| Crystal | Symmetry | System | Theory | Remark | Calculated energy gap [eV] | experiment |
|---|---|---|---|---|---|---|
| Ta6Mo | I4/mmm | external pressure of 1.5 GPa | LDA (VWN) | - | 0.00 | - |
| In4SbSe3 | I4/mmm | (001) in-plane biaxial strain of -1% | DFT-LDA | - | 0.00 | - |
| Ag2SbGaSe4 | Ama2 | - | M06 | - | 1.06 | - |
| AlHBrI | P-3m1 | - | HSE06+D3(BJ) | - | 0.31 | - |
| C18H4Cl4P4S4 | P-1 | - | rVV10 | doubtful: the cells may differ in a second way, such as a distortion that only some of them made, so their differences needn't come from the stated change | 0.78 | - |
| ScFeGe | I4/mmm | (100)-layered antiferromagnetic order | r2SCAN meta-GGA | - | 0.00 | - |
| InAlN2 | P-4m2 | external pressure of 2 GPa | PBE0@PBE | - | 2.90 | Al0.5In0.5N (alloy, wurtzite, P63mc): optical gap 2.56 eV (film, sputtered on sapphire, degenerate n-type 10^20-10^21 cm-3, Burstein-Moss shifted) |
| Lu2InSi2 | Immm | on the lattice of Lu2AlSi2 | HSEsol+SOC | - | 0.00 | - |
| C7H7IN2Te | P-1 | at 2 GPa | HSE06+D3 | - | 3.35 | - |
| Ca2Co2N3 | C2/m | external pressure of 10 GPa | r2SCAN meta-GGA | - | 0.00 | - |
| potassium pentaselenide | C2/m | - | HSE06 hybrid DFT | - | 1.58 | - |
| RaSr2Cd6As6 | P-31m | - | MS0 | - | 0.39 | - |
| CTe2 | Pbcn | -1.2% biaxial strain in the (001) plane | r2SCAN meta-GGA | - | 1.10 | - |
| C11H17NSe3 | P1 | - | HISS | - | 4.06 | - |
| SnZrVS6 | P3m1 | - | DFT (PBEsol) | - | 0.00 | - |
| Ti2IrPtNi2Zn2 | P-4m2 | - | HSE06 hybrid DFT | - | 0.00 | - |
| Fe2PtPdNi4 | P4/mmm | - | BEEF-vdW | - | 0.00 | - |
| Sc2GeSe | C2/c | - | r2SCAN meta-GGA | - | 0.00 | - |
| TaRuCoNi | Pmmm | - | HISS | - | 0.00 | - |
| TiZrSe2Te2 | C2/m | - | PBEsol+DMFT | - | 0.00 | - |
| CuGa4MnSe8 | R3m | - | PBEsol+DMFT | - | 0.00 | - |
| Cd7BeS6Se2 | P3m1 | (11-20) in-plane biaxial strain of +2% | HSE06 hybrid DFT | - | 1.45 | - |
| RbLaS2 | R-3m | - | evGW@r²SCAN | - | 4.55 | RbLaS2 (R-3m): band gap 3.84 eV (doped, band edge in photoluminescence excitation) |
| Ta5V2 | I4/mmm | - | DFT (PBEsol) | - | 0.00 | - |